Simulation summary

We ran LAK on AlAgZr (P-6m2, #187) (under uniaxial strain of -1.5% in the [0001] direction) and found that its electronic DOS in a window of about ±0.2 eV centered on the Fermi energy is 0.570 states/eV per atom, its mean carrier speed at the Fermi energy is 3.963 10⁵ m/s, its strain-induced change in total energy is 0.837 meV atom⁻¹ and its tension-positive uniaxial stress is -1.238 GPa.

We ran PBEsol on AlCd2LiO4 (I-42m, #121) (lattice parameters set to LiZn2AlO4 values) and found that its ε(0) is 7.5.

When white tin (elemental tin) (under uniaxial strain of -0.5% in the [001] direction) is calculated with SCAN, the electronic DOS in a window of about ±0.2 eV centered on the Fermi energy is 0.451 states/eV per atom, the mean carrier speed at the Fermi energy is 13.39 10⁵ m/s, the strain-induced change in total energy is 0.149 meV atom⁻¹ and the tension-positive uniaxial stress is -0.407 GPa.

When IrTi3Zr2 (R-3m, #166) is calculated with HSE06, the volume per atom is 18.2 Å3/atom.

We ran MACE-MPA-0 (machine-learned potential) on ZnRh2Ru (Cmmm, #65) and found that its frequency of the lowest Γ-point optical mode (negative values denote imaginary frequencies) is 52.84 1/cm.

When AuPt5 (P4/mmm, #123) (under 5 GPa pressure) is calculated with r²SCAN, the a-axis lattice constant is 2.792 Å, the c-axis length is 11.81 Å, the crystal density is 21.15 g/cm³, the average nearest-neighbor distance is 2.763 Å, the minimum distance from Pt to its nearest neighbors is 2.754 Å and the distance from Pt to its farthest first-shell neighbor is 2.849 Å.

We ran HSEsol on Al3B2P3As2 (R3m, #160) ((0001) plane strained biaxially by -0.75%) (remark: without LO-TO splitting) and found that its highest phonon wavenumber at q = 0 (without LO–TO splitting) is 766 1/cm.

We ran HSE12 on HgCs2GeSe4 (I-42m, #121) and found that its volume per atom is 33.5 Å3/atom.

When In2PAs (P21/m, #11) is calculated with GFN1-xTB (tight binding), the G_Hill is 15.29 GPa, the Hill Young's modulus E_H is 38.25 GPa, the ν_H is 0.251, the empirical Vickers hardness estimate is 2.309 GPa, the longitudinal wave velocity of the polycrystalline aggregate is 3.039 km/s and the shear sound speed (polycrystalline) is 1.752 km/s.

We ran HSE06 on Y5ScSe3S3 (Cm) and found that its volume per atom is 21.9 Å3/atom.

When Pd5MnP (P4/mmm, #123) is calculated with PBEsol (remark: without LO-TO splitting), the highest phonon wavenumber at q = 0 (without LO–TO splitting) is 342 1/cm.

When CaCu2Te2 (P-3m1) is calculated with HSE06, the ΔH_f is -0.83 eV/atom.

When BaC2N2Se2 (C2/c, #15) is calculated with evGW0@r²SCAN, the calculated VBM–CBM gap is 6.17 eV.

We ran HSE06 on Y2AuZn (Pm) and found that its volume per atom is 23.7 Å3/atom.

When 2H-niobium(IV) selenide (strained +4.5% in shear between [1-100] and [0001]) is calculated with HISS, the electronic DOS in a window of about ±0.2 eV centered on the Fermi energy is 0.745 states/eV per atom.

When MnPtTe4 (P2/m, #10) is calculated with r²SCAN+rVV10 (remark: not the ground state), the crystal density is 8.156 g/cm³, the average nearest-neighbor distance is 2.705 Å, the a-axis lattice constant is 5.564 Å, the b-axis length is 4.010 Å, the c-axis length is 6.940 Å and the angle β between the conventional lattice vectors a and c is 90.13 °.

We ran PBEsol on Ni2PtHf (P4/mmm, #123) (lattice parameters set to HfPtPd2 values) (remark: without LO-TO splitting) and found that its highest phonon wavenumber at q = 0 (without LO–TO splitting) is 162 1/cm.

When Hg3ZnSe4 (Amm2, #38) is calculated with Stillinger-Weber (force field) (remark: without LO-TO splitting), the highest phonon wavenumber at q = 0 (without LO–TO splitting) is 299 1/cm.

When PbCaSr2S4 (P2/m, #10) is calculated with rev-vdW-DF2 (remark: doubtful: it includes the strain energy of another functional's geometry), the ΔH_f is -1.91 eV/atom.

When CuGe2As3 (Imm2, #44) is calculated with HSE06, the volume per atom is 22.1 Å3/atom.

We ran r²SCAN on NiMgO2 (P4/mmm, #123) and found that its volume per atom is 9.2 Å3/atom.

When LiAl2 (Fm-3m) is calculated with PBEsol, the frequency of the lowest Γ-point optical mode (negative values denote imaginary frequencies) is 204.1 1/cm.

In experiments on Sr (Fm-3m), the volume is 56.32 Å³/atom (diffraction). We ran r²SCAN on hexagonal close-packed strontium and found that its volume per atom is 57.3 Å3/atom.

We ran r²SCAN on AlScN2 (P3m1, #156) and found that its volume per atom is 12.4 Å3/atom.

As measured, Mn2CoGa (F-43m) has a saturation moment per atom of 0.505 μB (polycrystal, SQUID magnetometry at 5 K in 5 T). We ran r²SCAN on Mn2CoGa (F-43m) (remark: doubtful: the run may have ended in a false, metastable or unconverged electronic or spin state) and found that its net magnetization is 2.00 μB/atom.

When Ni2LiP2 (I4/mmm) is measured, the volume is 13.04 Å³/atom (diffraction). We ran HSE06 on Ni2LiP2 (Fmmm, #69) and found that its volume per atom is 12.6 Å3/atom.

When Ag4SrBaGe2Si2 (Amm2, #38) is calculated with HSE12s, the volume per atom is 21.9 Å3/atom.

We ran rVV10 on AlCuNiNb (P63mc, #186) (lattice parameters set to ZrNiCuAl values) and found that its electronic DOS in a window of about ±0.2 eV centered on the Fermi energy is 0.636 states/eV per atom.

When Pt5Mn (P4/mmm, #123) is calculated with PBEsol (remark: not the ground state), the electronic DOS in a window of about ±0.2 eV centered on the Fermi energy is 1.359 states/eV per atom, the near-E_F spin polarization is 21.21 %, the G_Hill is 76.62 GPa, the Hill Young's modulus E_H is 208.1 GPa, the single-crystal elastic constant C11 is 384.9 GPa and the single-crystal elastic constant C12 is 145.3 GPa.

When TiCu3 (Fm-3m, #225) is calculated with LDA, the ΔH_f is -0.08 eV/atom.

When CoNi3 (Fm-3m) is measured, the saturation moment per atom is 0.9 μB (extrapolated to 0 K and infinite field, magnetic induction). When L12-ordered CoNi3 is calculated with r²SCAN+SOC (remark: doubtful: the cells may be in different spin or electronic states, so their differences needn't come from the stated change), the net magnetization is 1.04 μB/atom.

We ran PET-OMat-S (machine-learned potential) on antifluorite dilithium telluride and found that its average κ_L at 300 K is 6.949 W/mK and its average κ_L at 300 K (isotopically pure) is 7.430 W/mK.